Computed values

Crystal  Space group  System  Functional  Result  measured
HfTi2SiC4  P3m1  -  EV93  calculated direct gap Eg,dir 1.086 eV  -
MgCd3SSe3  R3m  -1% biaxial strain in the (0001) plane  HSE06  calculated direct gap Eg,dir 1.833 eV; strain energy 1.578 meV atom⁻¹; avg. in-plane stress (+ = tension) -0.927 GPa  -
BeCdGe2P4  I-4  -  PBE0  calculated direct gap Eg,dir 2.677 eV  -
AgSbO3  C2/m  -  HSE06  calculated direct gap Eg,dir 1.922 eV  AgSbO3 (Fd-3m): band gap 2.3 eV (powder, spectroscopic ellipsometry)
AgGaSO5  C2/c  -  DD-RSH-CAM  calculated direct gap Eg,dir 6.225 eV  -
Sr2PdH4  I4/mmm  -  HSE06  calculated direct gap Eg,dir 1.875 eV; hole effective mass (harmonic mean over directions) 0.848 m₀; Hill shear modulus 20.48 GPa; E_Hill 52.19 GPa; elastic stiffness constant C11 83.07 GPa; elastic stiffness constant C12 11.48 GPa  -
MgCd5S6  C222  -  mBJ  calculated direct gap Eg,dir 2.907 eV  -
Cd2HgSeTe2  Cm  -  HSE06  calculated direct gap Eg,dir 0.838 eV  -
Zn4Hg2Se4TeS  Cm  -  r2SCANh  calculated direct gap Eg,dir 0.730 eV  -
ordered Cd0.5Zn0.5O  C222  -  HLE16  calculated direct gap Eg,dir 1.965 eV  -
orthorhombic LaInO3  -  uniaxial strain ∥ [100]: -2.25%, transverse dimensions constant  r2SCAN0  calculated direct gap Eg,dir 5.806 eV; strain energy 5.896 meV atom⁻¹; longitudinal stress in uniaxial tension (+) or compression (−) -6.161 GPa  -
MgCN2  R-3m  under biaxial strain of +0.75% in the (0001) plane  HSE06  calculated direct gap Eg,dir 5.837 eV; strain energy 0.527 meV atom⁻¹; avg. in-plane stress (+ = tension) 1.313 GPa  -
ZnTe  F-43m  +1.5% uniaxial strain along [111]  HSE06  calculated direct gap Eg,dir 2.159 eV  unstrained ZnTe (zincblende, F-43m): band gap 2.3 eV
HfZr2PbO8  I-42m  under 5 GPa  HSE06  calculated direct gap Eg,dir 3.740 eV  -
CdMgTe2  Pmm2  -  HISS  calculated direct gap Eg,dir 2.650 eV  -
Ga2Al2BP5  R3m  +1.5% biaxial strain in the (10-10) plane  HSEsol  calculated direct gap Eg,dir 1.508 eV  -
kesterite Cu2ZnSnSe4  -  under 3 GPa  HISS+SOC  calculated direct gap Eg,dir 1.192 eV  Cu2ZnSnSe4 (I-4) at ambient pressure: band gap 1.0 eV
MgY2HfO6  R-3  -  mBJ  calculated direct gap Eg,dir 6.289 eV  -
ordered Ba2PI0.5Br0.5  P2/m  -  DD-r2SCANH  calculated direct gap Eg,dir 2.492 eV  -
Ba3Ti2O7  I4/mmm  -  HSE06  calculated direct gap Eg,dir 3.447 eV  -
Hf2TiSe6  R-3  +3% biaxial strain in (0001), no Poisson relaxation  HSE06+D3(BJ)  calculated direct gap Eg,dir 1.173 eV; strain energy 19.36 meV atom⁻¹; avg. in-plane stress (+ = tension) 4.298 GPa  -
Ba2GaNbO6  Fm-3m  -  evGW@r2SCAN  calculated direct gap Eg,dir 5.574 eV  -
SnSe2  I-42d  uniaxial strain ∥ [110]: -4.5%, transverse dimensions constant  r2SCAN  calculated direct gap Eg,dir 1.632 eV  unstrained SnSe2 (CdI2 type (C6), P-3m1): smallest direct gap 1.62 eV (direct transition, optical absorption)
Ag3SO4F  P-43m  -2% uniaxial strain along [110]  LDA  calculated direct gap Eg,dir 1.533 eV  -
ordered HgBr1.5I0.5  Cm  -  LDA  calculated direct gap Eg,dir 1.237 eV  -
PbBiO2Br  I4mm  -  HSE06  calculated direct gap Eg,dir 2.950 eV  PbBiO2Br (I4/mmm): band gap 2.47 eV
K2NaInI4  P2/m  +0.75% [010] uniaxial strain  HISS+SOC  calculated direct gap Eg,dir 3.657 eV  -
ordered In0.5Ga0.5S0.75Se0.25  R3m  under biaxial strain of +2% in the (0001) plane  HSE06+D3(BJ)  calculated direct gap Eg,dir 1.302 eV; strain energy 6.631 meV atom⁻¹; avg. in-plane stress (+ = tension) 2.156 GPa  -
TiSHI  R3m  -  TASK  calculated direct gap Eg,dir 1.710 eV  -
zincblende Si0.5Ge0.5  F-43m  -  TASK  calculated direct gap Eg,dir 2.841 eV  -
Mo3SSe4Te  Cm  under biaxial strain of -3.6% in the (100) plane  HSE06+D3(BJ)  calculated direct gap Eg,dir 1.830 eV  -
Hg2MgSeTe2  Cm  -  HSEsol  calculated direct gap Eg,dir 0.721 eV  -